DFT results

Formula, Symmetry, Functional, Result, measured
carlinite (Tl₂S), -, PBE+D3, average volume per atom 29.4 Å^3/atom, volume 28.91 Å³/atom (diffraction)
monoclinic CuO, -, revPBE+D3, E_f -0.39 eV/atom, "formation enthalpy -157.3 kJ/mol, or -0.8152 eV/atom (monoclinic)"
ZrCl₄, No. 13, r2SCAN0, calculated VBM–CBM gap 6.05 eV, -
trirutile-type MgTa₂O₆, -, BLYP, high-frequency relative permittivity 5.04, -
CsCl-type TlBr, Pm-3m, AM05, longitudinal sound speed 2.11 km s⁻¹; transverse speed of sound 1.09 km s⁻¹; Debye temperature (ΘD) 115 K, "longitudinal speed of sound 2.139 km/s (CsCl type, single crystal, 300 K, Hill average of single-crystal constants, ultrasonic pulse), transverse speed of sound 1.096 km/s (CsCl type, single crystal, 298 K, Hill average of single-crystal constants, ultrasonic pulse), Debye temperature 115 K"
zinc-blende ZnSe, No. 216, r2SCAN+D4, second-order elastic constant C33 91.8 GPa; second-order elastic constant C44 41.8 GPa; second-order elastic constant C66 41.8 GPa, C44 44.05 GPa (single crystal)
B20 RuGe, No. 198, r2SCAN0, E_f -0.51 eV/atom, -
Li₂BeF₄, No. 148, PBE, lattice parameter a 13.496 Å; length of lattice vector c 9.014 Å, "a = 13.19, c = 8.87 Å (H1_3 type)"